Calculated properties

formula  symmetry  case  functional  result  expt.
monoclinic Ag₃MnF₆  P2₁/c  -  r2SCAN+U shifted to the HSE06 gap  refractive index in the long-wavelength limit 1.77; clamped-ion dielectric permittivity ε(∞) 3.12; index of refraction at 589 nm 1.83; birefringence in the long-wavelength limit 0.071; 589 nm birefringence 0.093; Abbe's number 13  -
monoclinic PdIn  C2/m  -  r2SCAN  ε_2^inter(0.5 eV) 69; ε_2^inter(0.75 eV) 47; ε_2^inter(1 eV) 29; ε_2^inter(1.25 eV) 20; ε_2^inter(1.5 eV) 14; ε_2^inter(2 eV) 9.8  -
SrAl3  P63/mmc  -  r2SCAN  magnitude of the Al quadrupole coupling constant 1.25 MHz; position of the highest-frequency peak in the aluminum NQR spectrum 0.340 MHz  -
Ca2PdZn2P3  P63/mmc  -  HSE06  calculated band gap 0.00 eV  -
orthorhombic Hf₄PdGa₃  Pmm2  -  r2SCAN  electron occupation of the 5d subshell per hafnium atom 2.9; Hf 5d-band center vs. E_F (occupied states) -2.01 eV; electron occupation of the 4d subshell per palladium atom 9.1; Pd 4d-band center vs. E_F (occupied states) -4.25 eV; electron occupation of the 4s subshell per gallium atom 1.0; Ga 4s-band center vs. E_F (occupied states) -6.95 eV  -
double perovskite Ba₂SmSbO₆  -  recoil-free γ-ray resonance absorption by antimony-121  r2SCAN  δ_IS (Sb, rel. to InSb) 8.35 mm/s; Sb quadrupole interaction eQV_zz 0.00 mm/s  -
tetragonal Ta₂Pd₉Al  P4/mmm  -  r2SCAN  average interband ε₂ between 800 and 2500 nm 25  -
ScNb4Te8  P63/mmc  -  r2SCAN+rVV10  formation energy from the elements -0.73 eV/atom  -
triclinic C₇H₁₄Ag₂N₄S₂  P1̄  -  r2SCAN+rVV10  hydrostatic pressure coefficient of the energy gap 64.6 meV/GPa; calculated hydrostatic deformation potential of the gap (dE_g/dlnV) -0.99 eV; calculated derivative of the smallest direct gap with respect to ln V -0.47 eV; modulus of hydrostatic compression 15.3 GPa  -
CsAuPuSe3  Cmcm  -  r2SCAN+rVV10  net magnetization 0.00 μB per atom  -
spinel magnesium scandium selenide  -  -  r2SCAN+SOC  r2SCAN+SOC band gap 1.40 eV  optical gap = 2.3 eV (a weak edge, below a stronger one near 2.8 eV, at 295 K, from a Tauc plot of absorption, on a powder)
TiSnS2  P3m1  -  r2SCAN+rVV10  density of states at the Fermi energy including spin-orbit interaction 0.59 per eV per atom  -
tetragonal YIn₂Ga  P4/mmm  -  r2SCAN  small-sphere absorption in water over the 400–700 nm range 12 μm²/μm³; small-sphere absorption in water over the 700–1350 nm range 3.6 μm²/μm³  -
LiAlBr4  I-4  -  r2SCAN+rVV10  formation energy relative to the convex hull 7 meV atom⁻¹; energy of cohesion 3.31 eV/atom; crystallographic density D_x 3.29 g/cm3  -
monoclinic Mg(NH₃)₂I₂  C2/m  -  r2SCAN+rVV10  magnitude of the N quadrupole coupling constant 3.01 MHz; position of the highest-frequency peak in the nitrogen NQR spectrum 2.28 MHz; principal component of the electric field gradient at the iodine site -12.6 ×10²¹ V/m²; EFG asymmetry (I) 0.20; magnitude of the I quadrupole coupling constant 210 MHz; position of the highest-frequency peak in the iodine NQR spectrum 62.5 MHz  -
orthorhombic La₂InSb  Cmcm  -  r2SCAN+rVV10  small-sphere absorption in water over the 400–700 nm range 15 μm²/μm³; small-sphere absorption in water over the 700–1350 nm range 5.3 μm²/μm³  -